MnWO4 (space group No. 13) by BLYP (remark: without LO-TO splitting) -> highest optical phonon frequency at Γ 777 cm^-1 [expt.: highest zone-centre phonon = 885 cm⁻¹ (Raman scattering)]